Calculated properties

TiSiO4 in Cc, no. 9 by r²SCAN (remark: doubtful) → harmonic average of the effective mass of holes over crystal directions 1.649 m_e
L11 CuPt in R-3m, no. 166, at 12 gigapascals by GGA-PBEsol → density of states N(E) averaged over approximately EF ± 0.2 eV 0.397 states/eV per atom, Fermi-surface average of vF 7.781 10⁵ m/s, directionally averaged bare plasma frequency 7.347 eV, ωp (basal plane) 8.233 eV, intraband plasma frequency ωp (E ∥ c) 5.133 eV, mean ρ0 × λ over crystal directions 7.760 10⁻¹⁶ Ω m²
MoW2Ge2Si4 in Cm, no. 8, -4.5% [010] uniaxial strain by AM05 → density of states N(E) averaged over approximately EF ± 0.2 eV 0.199 states/eV per atom
beta-NaAsF6, fixed NaPF6 cell by AM05 (remark: doubtful) → harmonic average of the effective mass of holes over crystal directions 4.410 m_e
PbGe in F-43m, no. 216 by r²SCAN → density of states N(E) averaged over approximately EF ± 0.2 eV 0.150 states/eV per atom
BiInNi2 in Pmn21, no. 31, +3% (010) biaxial strain by GGA-PBE → density of states N(E) averaged over approximately EF ± 0.2 eV 0.630 states/eV per atom, strain-induced change in total energy 7.625 meV per atom, mean in-plane stress σ∥ (positive = tensile) 2.483 GPa
MgAlCH in P4/mmm, no. 123, uniaxially strained by +1.5% along [110], zero transverse strain by GGA-PBEsol (remark: without LO-TO splitting) → highest-frequency Γ mode without LO–TO splitting 909 cm-1
SbPbS2 in P63/mmc, no. 194 by PET-OMAD-S (machine-learned potential) → cell volume per atom 26.2 A^3/atom
B2 LaMg in Pm-3m by GGA-PBE → Fermi-surface average of vF 3.458 10⁵ m/s, Hill shear modulus 20.98 GPa, polycrystalline Young's modulus (Hill) 52.40 GPa, stiffness matrix element C12 28.57 GPa, stiffness matrix element C44 35.86 GPa, VRH Poisson's ratio 0.249
AlScO3 in R3c, no. 161, fixed GaAlO3 cell by GW (G₀W₀@PBE) → theoretical band-gap energy 7.64 eV
HfTi2TaN4 in P2/m by AM05 → theoretical band-gap energy 0.00 eV
Ge3SSeTe in Cm, no. 8, +2.4% [001] uniaxial strain by GGA-PBE → a-axis lattice constant 17.62 Å, b lattice parameter 3.978 Å, cell length c 4.380 Å, crystal density 4.986 g cm⁻³, mean NN distance 2.611 Å, shortest S–X distance (X in the first shell) 2.490 Å
ordered Hg0.5Zn0.5Se in P3m1, no. 156 by LDA (remark: without LO-TO splitting) → highest-frequency Γ mode without LO–TO splitting 216 cm-1
SnCoAu2 in P-6m2, no. 187 by PET-OMat-S (machine-learned potential) (remark: not the ground state; doubtful: it relaxed to a cell whose proportions differ from the given one's by over 8%) → Hill shear modulus 12.64 GPa, polycrystalline Young's modulus (Hill) 36.09 GPa, stiffness matrix element C11 88.32 GPa, stiffness matrix element C12 81.34 GPa, stiffness matrix element C13 77.58 GPa, stiffness matrix element C33 103.9 GPa
Au4NF in P-43m, no. 215 by PBE+D3 → cell volume per atom 19.1 A^3/atom
CuNi3Fe8O16 in C2 by PBE+U → largest local magnetic moment (spin contribution) 4.280 Bohr magnetons
cubic HfPbO3 by WC → theoretical smallest direct gap 2.377 eV; vs experiment: HfPbO3 (perovskite, Pbam): band gap 3.4 eV (optical measurement)
Sc2In3AlN6 in Amm2, +3% uniaxial strain along [010], other dimensions held by GGA-PBEsol → harmonic average of the effective mass of holes over crystal directions 0.839 m_e, strain-induced change in total energy 8.455 meV per atom, σ (uniaxial, tension positive) 7.659 GPa
Mg2RbAsSe in I-4m2, no. 119, -1.5% (001) biaxial strain by PBEsol+D3 → strain-induced change in total energy 3.195 meV per atom, mean in-plane stress σ∥ (positive = tensile) -1.142 GPa
InNaS2 in R-3m, no. 166, +2.4% (0001) biaxial strain by LDA → cell volume per atom 20.6 A^3/atom; vs experiment: unstrained InNaS2 (R-3m): volume 20.76 Å³/atom (diffraction)
Be in P63/mmc, no. 194, +1.6% (0001) biaxial strain by AM05 (remark: doubtful) → minimum optical phonon frequency ω_min at the Γ point (imaginary modes negative) 492.0 cm-1
rhombohedral KNbO3 in R3m, -0.8% biaxial strain in the (0001) plane by PET-OMAD-S (machine-learned potential) → minimum optical phonon frequency ω_min at the Γ point (imaginary modes negative) 174.7 cm-1
HfTiN2 in P4/mmm by r²SCAN → cell volume per atom 10.6 A^3/atom
ZnSiN2 in R3m by HSE → theoretical band-gap energy 1.96 eV
NiPt3Hf4Ge4 in R3m, no. 160, fixed Ti4Pt3NiGe4 cell by r²SCAN → mean NN distance 2.509 Å, average distance from the Hf site to the atoms in its nearest-neighbour shell 2.634 Å
ordered K0.5Li0.5TaO3 in R32, no. 155 by AM05 → harmonic average of the effective mass of holes over crystal directions 2.156 m_e
TiZr3Hf2N6 in P3m1, no. 156 by GGA-PBE (remark: doubtful: it includes the strain energy of another functional's geometry) → E_f -1.84 eV/atom
ordered Sn0.5Si0.5Se2 in C2, no. 5 by GGA-PBEsol → crystal density 4.184 g cm⁻³, mean NN distance 2.354 Å, a-axis lattice constant 5.791 Å, b lattice parameter 11.75 Å, cell length c 10.84 Å, β (conventional cell) 95.25 °
ordered GaSe0.75S0.25, sheet by GGA-PBEsol → a-axis lattice constant 7.419 Å, b lattice parameter 12.85 Å, mean NN distance 2.407 Å, vertical distance between the top and bottom atoms 4.864 Å, shortest S–X distance (X in the first shell) 2.362 Å, maximum distance from S to its first-shell neighbors 2.362 Å
LiFe2ZnAs2 in Pmma, -1% biaxial strain in the (001) plane by GGA-PBEsol → density of states N(E) averaged over approximately EF ± 0.4 eV 0.621 states/eV per atom, strain-induced change in total energy 1.960 meV per atom, mean in-plane stress σ∥ (positive = tensile) -1.941 GPa
Ti2CN in Pmmn, no. 59, +1.6% [100] uniaxial strain by GGA-PBEsol → maximum distance from N to its first-shell neighbors 2.153 Å, mean transverse strain ε_trans -0.324 %
In2CdGeO6 in P-6m2, no. 187 by MACE-MPA-0 (machine-learned potential) → Hill shear modulus 27.47 GPa, polycrystalline Young's modulus (Hill) 74.04 GPa, stiffness matrix element C11 188.1 GPa, stiffness matrix element C12 152.1 GPa, stiffness matrix element C13 44.71 GPa, stiffness matrix element C33 62.10 GPa